Simulation summary

FeHO<sub>4</sub>Sn [#26] was studied in r2SCAN+U, where its calculated least direct gap equals 2.54 eV.

Within r2SCAN, ZnTh$_3$P$_2$N$_8$ [P$\bar{3}$] is found to have a volume of 12.4 Å³ per atom.

LiMn$_2$BO$_4$ [Pc] (double counting: following, kelvin: 600) was studied in PBEsol+DMFT at 600 K, where its magnetic ions' share of the states at the poorer edge of the gap by DMFT, taken as 0 if there is no gap or a wide band sets it equals 0.0 %.

Within r2SCAN, RbIF$_8$ [Amm2] is found to have a net moment of 0.00 μB per atom.

Within r2SCAN+U, CrMo$_2$O$_5$ [P$\bar{1}$] is found to have a density of 5.87 g/cm³ and an energy above competing phases of 66 meV/atom.

Within r2SCAN linear response, mean field, CsMnO$_2$ [I$\bar{4}$2d] (transition: Curie) is found to have a mean-field Curie temperature by linear response of 617 K.

Within PBE, NbNiB [Cmcm] is found to have a volume of 11.3 Å³ per atom. When NbNiB (Cmcm) is measured, the volume is 11.41 Å³/atom (diffraction).

Within r2SCAN, SrEu(CO$_3$)$_2$ [Pmm2] is found to have a net moment of 0.70 μB per atom.

Within r2SCAN, NaAg$_3$S$_2$ [R$\bar{3}$m] is found to have a volume of 21.3 Å³ per atom. In the lab, NaAg3S2 (Fd-3m) shows a volume of 19.66 Å³/atom (diffraction).

Within PBE, Be4Ti3O8 [C2/m] is found to have a volume of 9.0 Å³ per atom.

Zn$_3$Al$_2$CrO$_8$ [C2/m] (double counting: following, kelvin: 600) was studied in PBEsol+DMFT at 600 K, where its magnetic ions' share of the states at the poorer edge of that gap equals 0.0 %.

Within r2SCAN, Li$_2$TiS$_3$ [C2/m] is found to have an energy of formation of -1.56 eV per atom.

Within r2SCAN, Ti$_4$Fe$_3$Ir [Im$\bar{3}$m] is found to have a net moment of 0.21 μB per atom.

Within r2SCAN, Fe7Pd [Im-3m] is found to have a density of 8.39 g/cm³, a cohesive energy of 4.60 eV/atom and a states at Fermi level of 0.33 per eV per atom.

Within r2SCAN+rVV10, Cs$_2$NiO$_2$ [Immm] (non-spin-polarized) is found to have a bulk modulus of 65 GPa.

SiPN$_3$ [Pna2$_1$] was studied in r2SCAN, where its energy of formation equals -0.81 eV per atom.